Computed values

Task: estimate the PET-MAD-S 1.6 (machine-learned potential) result for In₄AuAgSc₆ (space group I4/mmm).
Answer: lowest optical phonon at the zone centre (negative if imaginary) 50.55 cm⁻¹

Task: estimate the r²SCAN+rVV10 result for Ga₃Co₂Mn (space group P4/mmm) (-1.2% equibiaxial strain in (110)).
Answer: magnetic moment 0.4 μB per atom

Q: What does hybrid DFT (HSE06) give for CoSi (space group Pnma) (+1% strain along the [010] axis, no transverse cell relaxation)?
A: The density of states within about 0.2 eV of the Fermi level is 0.180 states/eV per atom.

Task: estimate the DFT (r2SCAN) result for In₆ZnSiN₈ (space group P4̄2m).
Answer: calculated smallest direct gap 0.216 eV

Q: What does DFT (PBEsol) give for HgCd₃S₂Te₂ (space group P3m1) (remark: without LO-TO splitting)?
A: The highest zone-center phonon is 273 cm⁻¹.

Task: estimate the hybrid DFT (HSE06) result for ZrMgO₃ (space group Imma).
Answer: density 4.619 g/cm³, mean distance to the nearest neighbour 2.035 Å, lattice constant a 5.693 Å, lattice constant b 7.862 Å, lattice constant c 5.254 Å and mean distance from the Mg site to its 5 nearest neighbours 2.138 Å

Q: What does PBEsol+DMFT give for 3R-NbS₂?
A: The largest lasting moment of a d shell in the paramagnet is 0.252 μB, the largest instantaneous moment of a d shell is 1.690 μB and the mass enhancement of the quasiparticles is 1.176.

As measured, CaAu2Si2 (I4/mmm) has a volume of 18.70 Å³/atom (diffraction).
Q: What does TM give for CaAu2Si2 (space group Fmmm)?
A: The volume is 18 Å³ per atom.

Task: estimate the hybrid DFT (HSE06) result for W₄TaAl (space group Cmmm).
Answer: calculated band gap 0.0 eV

Task: estimate the MACE-MPA-0 (machine-learned potential) result for SnRbAs (space group R3m) (remark: without LO-TO splitting).
Answer: highest zone-center phonon 180 cm⁻¹

Q: What does PET-MAD-S 1.6 (machine-learned potential) give for AlBiF₆ (space group R3̄) (remark: doubtful: it relaxed to a cell whose proportions differ from the given one's by over 8%)?
A: The lowest optical phonon at the zone centre (negative if imaginary) is 109.7 cm⁻¹.

Task: estimate the MN12-SX result for VTl₃O₄ (space group Imm2) (uniaxially strained by -1.5% along [100]).
Answer: calculated band gap 3.4 eV

Q: What does DFT (r2SCAN) give for In₆NPSb₄ (space group Pmm2)?
A: The volume is 29 Å³ per atom.

Q: What does r²SCAN+SOC give for Na3Hg2In3Te8 (space group P-4) (at 1.5 GPa)?
A: The volume is 36 Å³ per atom.

Task: estimate the MACE-MPA-0 (machine-learned potential) result for InNi₃Si₂ (space group P6/mmm).
Answer: elastic constant C44 63.41 GPa, Poisson's ratio (Hill average) 0.277, longitudinal speed of sound in a polycrystal 5.948 km/s, transverse speed of sound in a polycrystal 3.302 km/s and elastic Debye temperature 451.3 K

Q: What does DD-r²SCANH give for Tl₂MgCaBrCl₅ (space group P1) (pressurized to 4 GPa)?
A: The calculated band gap is 5.4 eV.

Q: What does DFT (PBEsol) give for RbCsH₂S₂ (space group Pm) (remark: without LO-TO splitting)?
A: The highest zone-center phonon is 2568 cm⁻¹.

Task: estimate the PET-OMat-S (machine-learned potential) result for LaAgBi2 (space group P4/nmm).
Answer: bulk modulus 50 GPa

Task: estimate the DFT-LDA result for Al₂NiTi (space group Cmcm).
Answer: formation energy -0.5 eV per atom

Task: estimate the DFT (r2SCAN) result for Cd₅MgS₂Te₄ (space group P3m1) (pressurized to 6 GPa).
Answer: volume 28 Å³ per atom

Q: What does DFT (PBEsol) give for AcSr₂NaTeSe₃ (space group Pm)?
A: The formation energy is -1.8 eV per atom.

Task: estimate the MACE-MPA-0 (machine-learned potential) result for AlNbZrC (space group P3̄m1).
Answer: bulk modulus 138 GPa

Task: estimate the LAK result for high-pressure orthorhombic FeP₄.
Answer: formation energy -0.1 eV per atom

Q: What does DFT-LDA give for Ru₂La₂GeSi (space group P4mm) (pressurized to 8 GPa)?
A: The volume is 19 Å³ per atom.

Q: What does DFT-LDA give for In₂SSe₂ (space group R3̄m)?
A: The elastic constant C33 is 42.74 GPa, the elastic constant C44 is 14.41 GPa and the Poisson's ratio (Hill average) is 0.291.

Q: What does DFT-LDA give for Nb₂PbSrO₈ (space group C2/m) (remark: doubtful: it includes the strain energy of another functional's geometry)?
A: The formation energy is -2.5 eV per atom.

Q: What does DFT-LDA give for ZnTe (space group F4̄3m) (uniaxially strained by +1.6% along [111])?
A: The energy relative to the unstrained cell is 1.595 meV/atom and the uniaxial stress, positive in tension is 1.169 GPa.

Task: estimate the DFT (PBEsol) result for Cr₇Mo (space group I4/mmm) (+2% equibiaxial strain in (001)).
Answer: lowest optical phonon at the zone centre (negative if imaginary) 160.8 cm⁻¹

Q: What does DFT (PBEsol) give for Zn₃HgCdTe₅ (space group Imm2)?
A: The transverse speed of sound in a polycrystal is 1.748 km/s and the elastic Debye temperature is 186.8 K.

Task: estimate the DFT-LDA result for TaTiSb (space group P4/nmm) (on the lattice of HfTiSb).
Answer: calculated band gap 0.0 eV

Q: What does DFT (r2SCAN) give for AlGa₂In₂Sb₅ (space group I4̄m2)?
A: The electron effective mass is 0.03 electron masses.

Task: estimate the hybrid DFT (HSE06) result for CaMn2As2 (space group P-3m1) (+3% biaxial strain in the (0001) plane) (remark: not the ground state; without LO-TO splitting).
Answer: highest zone-center phonon 211 cm⁻¹